Calculated properties

With SevenNet-l3i5 (machine-learned potential), we obtain for MgHgZnCdTe4 (space group Cm) (remark: without LO-TO splitting) a top optical phonon of 226 cm⁻¹.
Calculations on LaCoNiAs2 (space group I-4m2) (-3% uniaxial strain along [001], other dimensions held) with PBEsol (remark: without LO-TO splitting) yield a top optical phonon of 264 cm⁻¹.
Calculations on SrZnO2 (space group Pnma) with rigid-ion Morse (force field) (remark: without LO-TO splitting) yield a top optical phonon of 749 cm⁻¹.
With PBEsol, we obtain for Ba3OZn (space group Pm-3m, cubic) (remark: without LO-TO splitting) a top optical phonon of 153 cm⁻¹.
When unstrained O4SnW (Pnna) is measured, the highest zone-centre phonon is 778 cm⁻¹ (powder, micro-Raman spectroscopy). With HSE06, we obtain for O4SnW (space group Pnna, orthorhombic) (+1.5% biaxial strain in the (100) plane) (remark: doubtful: the cell may not be fully relaxed; without LO-TO splitting) a top optical phonon of 998 cm⁻¹.
Calculations on TaMoVCrC2 (space group P4mm) (+1% uniaxial strain along [110]) with PBEsol (remark: without LO-TO splitting) yield a top optical phonon of 721 cm⁻¹.
Calculations on B19 TiPt (space group Pmma) (+4.5% uniaxial strain along [001]) with HSE06 (remark: without LO-TO splitting) yield a top optical phonon of 263 cm⁻¹.
Calculations on Cd2Br3Cl3 (space group C2) (at 0.5 GPa) with r²SCAN (remark: without LO-TO splitting) yield a top optical phonon of 261 cm⁻¹.
With SevenNet-0 (machine-learned potential), we obtain for O6PbRuTe (space group P312, trigonal) (+2% biaxial strain in the (0001) plane) (remark: without LO-TO splitting) a top optical phonon of 555 cm⁻¹.
Calculations on alpha-SrSiO3 (space group C2/c) (-1.6% biaxial strain in the (100) plane) with PET-OMAD-S (machine-learned potential) (remark: without LO-TO splitting) yield a top optical phonon of 1124 cm⁻¹.
With r²SCAN+D3(BJ)-ATM, we obtain for AsBiOSr4 (space group I4mm, tetragonal) (remark: without LO-TO splitting) a top optical phonon of 318 cm⁻¹.
With rVV10, we obtain for Sn2Se3 (tin sesquiselenide) (space group R-3m, rhombohedral) (on the lattice of Sn2Te3) (remark: without LO-TO splitting) a top optical phonon of 154 cm⁻¹.
Calculations on RaCd2P2 (space group P-3m1) with r²SCAN (remark: without LO-TO splitting) yield a top optical phonon of 259 cm⁻¹.
Calculations on Br4Cs4FrH (space group I4/m, tetragonal) with PET-MAD-S 1.6 (machine-learned potential) (remark: without LO-TO splitting) yield a top optical phonon of 391 cm⁻¹.
Calculations on CsGaSe4Zn2 (space group I222, orthorhombic) with PBEsol (remark: without LO-TO splitting) yield a top optical phonon of 335 cm⁻¹.
With PBEsol, we obtain for ordered PbGe0.5Si3.5 (space group Imm2, orthorhombic) (remark: without LO-TO splitting) a top optical phonon of 455 cm⁻¹.
Calculations on Ag2CdGeS2Se2 (space group Fmm2) with PBEsol (remark: without LO-TO splitting) yield a top optical phonon of 339 cm⁻¹.
With PET-OMat-S+D3(BJ) (machine-learned potential), we obtain for BaMg2O8P2 (space group R-3, rhombohedral) (remark: without LO-TO splitting) a top optical phonon of 1131 cm⁻¹.
With PBEsol, we obtain for Nb2Pt (space group I4/mcm, tetragonal) (at 6 GPa) (remark: without LO-TO splitting) a top optical phonon of 280 cm⁻¹.
With LDA, we obtain for Pb3SeSn2Te4 (space group I4mm, tetragonal) (remark: without LO-TO splitting) a top optical phonon of 127 cm⁻¹.
With PBEsol, we obtain for VWPt6 (space group P-6m2) (remark: without LO-TO splitting) a top optical phonon of 209 cm⁻¹.
Calculations on Pb2Sn2Se2STe (space group Cm) with PBEsol (remark: without LO-TO splitting) yield a top optical phonon of 166 cm⁻¹.
Calculations on RbMg4P2As (space group P4/mmm) (+1.2% uniaxial strain along [100]) with HSE06 (remark: without LO-TO splitting) yield a top optical phonon of 355 cm⁻¹.
With r²SCAN, we obtain for Cu4MgY (space group F-43m, cubic) (remark: without LO-TO splitting) a top optical phonon of 256 cm⁻¹.
With MACE-MPA-0 (machine-learned potential), we obtain for ZnAlB4 (space group P6/mmm) (remark: without LO-TO splitting) a top optical phonon of 710 cm⁻¹.
With PBEsol, we obtain for Au2InPd (space group F-43m, cubic) (remark: without LO-TO splitting) a top optical phonon of 147 cm⁻¹.
Calculations on Bi3In4P (space group P-43m, cubic) with PBEsol (remark: without LO-TO splitting) yield a top optical phonon of 261 cm⁻¹.
Calculations on ordered TaW0.5Mo0.5 (space group F-43m, cubic) with r²SCAN (remark: without LO-TO splitting) yield a top optical phonon of 219 cm⁻¹.
Calculations on BiSc3SeTe5 (space group Cm, monoclinic) (+2% biaxial strain in the (100) plane) with r²SCAN+rVV10 (remark: without LO-TO splitting) yield a top optical phonon of 250 cm⁻¹.
With r²SCAN, we obtain for ordered PbS0.75Se0.25 (space group Pmmn, orthorhombic) (on the lattice of Hg4S3Se) (remark: without LO-TO splitting) a top optical phonon of 238 cm⁻¹.
With MACE-MPA-0 (machine-learned potential), we obtain for B3AlP3As (space group Amm2) (at 4.5 GPa) (remark: without LO-TO splitting) a top optical phonon of 566 cm⁻¹.
Calculations on BeCd2O3 (space group Imm2, orthorhombic) (-2.4% biaxial strain in the (001) plane, other dimensions held) with MACE-MPA-0+D3(BJ) (machine-learned potential) (remark: without LO-TO splitting) yield a top optical phonon of 785 cm⁻¹.